tetragonal strontium calcium iridium oxide Sr2CaIrO6 (space group I4/m, No. 87); r2SCAN; largest on-site spin moment (sphere-integrated): 1.17 μ_B; vs experiment: Sr2CaIrO6 (P21/c): ordered moment = 1.33 μB (for Ir, by neutron diffraction)
orthorhombic cesium iron chloride CsFeCl4 (space group Pnma, No. 62); r2SCAN+U+rVV10; largest on-site spin moment (sphere-integrated): 3.90 μ_B; energy change from the most favourable altermagnetic order to the most favourable competing order: -0.7 meV per magnetic atom
tetragonal V-Fe-Al compound V4Fe5Al (space group P4/mmm, No. 123); r2SCAN; largest on-site spin moment (sphere-integrated): 2.38 μ_B
K2AgCaF6 (space group P4/mmm); r2SCAN; largest on-site spin moment (sphere-integrated): 0.54 μ_B